First-principles data

ScAlO$_{3}$ (R32) / DFT (LDA) (remark: doubtful: it includes the strain energy of another functional's geometry) / formation enthalpy -3.57 eV/atom
Li2ZrWO6 (R3) / DFT (r2SCAN) (remark: doubtful) / electron effective mass m* 1.26 mₑ
PdNi3 (C2/m), +2.4% uniaxial strain along [001], other dimensions held / DFT (PBE) / magnetic moment 0.59 μB/atom; vs measured: unstrained Ni0.75Pd0.25 (alloy, Fm-3m): saturation moment per atom = 0.59 μB
BaSrTiSnO$_{6}$ (Pmmm), under biaxial strain of +1.2% in the (100) plane / rigid-ion Morse (force field) / atomic volume 13.3 Å^3/atom
GdNi$_{5}$Pb (P6$_{3}$/mmc) / PBE+U / magnetic moment 0.90 μB/atom
SnPbSTe (R3m) / DFT (PBEsol) / mass density 6.434 g/cm^3 / nearest-neighbor distance averaged over all atoms 2.782 angstrom / lattice constant a 5.192 angstrom / unit-cell parameter c 16.11 angstrom / average distance from the Sn site to its 4 nearest neighbors 2.891 angstrom
MnCoNi2 (Pmmm), +1.5% uniaxial strain along [010] / DFT (PBE) / lattice constant a 2.540 angstrom / unit-cell edge length b 3.602 angstrom / unit-cell parameter c 5.024 angstrom / mass density 8.354 g/cm^3 / nearest-neighbor distance averaged over all atoms 2.475 angstrom / distance from cobalt to the closest atom in its first coordination shell 2.512 angstrom
Na$_{2}$Ti$_{2}$Sb$_{2}$O (I4/mmm), under biaxial strain of +1.2% in the (001) plane / DFT (PBEsol) / electronic DOS in a window of about ±0.2 eV centered on the Fermi energy 0.593 states/eV per atom / spin polarization around the Fermi energy -5.89 % / largest on-site spin moment 0.085 μ_B
VF$_{3}$ (R$\bar{3}$c) / DFT (LDA) / electronic DOS in a window of about ±0.4 eV centered on the Fermi energy 0.632 states/eV per atom / spin polarization around the Fermi energy 99.99 % / largest on-site spin moment 2.034 μ_B
Sn3As4 (P63/m) / PBE+D3 / electronic DOS in a window of about ±0.4 eV centered on the Fermi energy 0.292 states/eV per atom
ScInAlN$_{3}$ (P$\bar{3}$m1), ordered, space group P$\bar{3}$m1, 17% unlike pairs / DFT (r2SCAN) / mass density 5.886 g/cm^3 / nearest-neighbor distance averaged over all atoms 2.178 angstrom / lattice constant a 3.119 angstrom / unit-cell parameter c 30.65 angstrom
L12 FePd3 (Pm-3m) / MACE-MPA-0 (machine-learned potential) / K$_{0}$ 171 GPa; vs measured: bulk modulus = 183 GPa (atomically ordered cubic (Cu3Au type), high-pressure powder neutron diffraction)
TiSiO$_{4}$ (I4$_{1}$md), 6 GPa / DFT (PBE) / lattice constant a 6.180 angstrom / unit-cell parameter c 5.729 angstrom / mass density 4.248 g/cm^3 / nearest-neighbor distance averaged over all atoms 1.792 angstrom / distance from oxygen to the closest atom in its first coordination shell 1.745 angstrom / largest O–ligand distance in the first coordination shell 1.974 angstrom
KGdMo$_{2}$O$_{6}$ (P4/mmm) / DFT (PBE) / formation enthalpy -2.25 eV/atom
RhPt$_{2}$Pd$_{2}$Au$_{3}$ (P2/m), under biaxial strain of -2% in the (001) plane / PET-OMat-S (machine-learned potential) / atomic volume 15.8 Å^3/atom
Si$_{8}$Ge$_{3}$C$_{3}$Sn$_{2}$ (P3m1), -1% strain applied along the [0001] axis / DFT (PBE) / strain averaged over the two transverse directions 0.261 %